DFT results

WNi6Sn (P-3m1) | r2SCAN meta-GGA | energy of formation 0.0 eV/atom
CoFe₃(100) slab (P4/mmm), slab: large | r2SCAN meta-GGA | adsorption energy of H by r2SCAN -0.77 eV | adsorption energy of N by r2SCAN -1.06 eV | adsorption energy of H less that of N by r2SCAN 0.29 eV
Ba8Ac2In5SbO20 (Pmmm) | r2SCAN meta-GGA | energy of formation -2.5 eV/atom
KNa2Ba2H5Br2 (I4/mmm) | HSEsol | volume 21 Å³/atom
UO₂Cl₂(101) slab (Pnma) | band alignment in G0W0 (on r2SCAN's bands) | ionisation energy by G0W0 9.36 eV | electron affinity by G0W0 4.28 eV
Mo2In2C (P63/mmc) | r2SCAN meta-GGA | net moment 0.0 μB/atom
Sr2Ag(BO3)2 (C2/m) | r2SCAN meta-GGA | elongation of the equilibrium shape 1.19 | flatness of the equilibrium shape 1.43 | share of the equilibrium shape on its main form of face 20 % | mean surface energy of the equilibrium shape 0.76 J/m² | formation energy of a 5 nm particle -2.418 eV per atom | sphericity of the equilibrium shape 0.90
Al₂CsSbTe₂ (P-4m2) | optB86b-vdW | volume 34 Å³/atom
NbYO₄ (P2/c) | r2SCAN meta-GGA | volume 12 Å³/atom; vs experimental value: NbYO4 (C2/c): volume = 12.22 Å³/atom (diffraction)
KAuIn3Pb (Cmcm) | r2SCAN meta-GGA | volume 27 Å³/atom
Pd₄LaBaGeSi₃ (P4/nmm) | GGA-PBEsol | bulk modulus 76 GPa
Ir₃RuKAs₄(100) slab (Pma2) | r2SCAN meta-GGA | surface energy 0.2 J/m2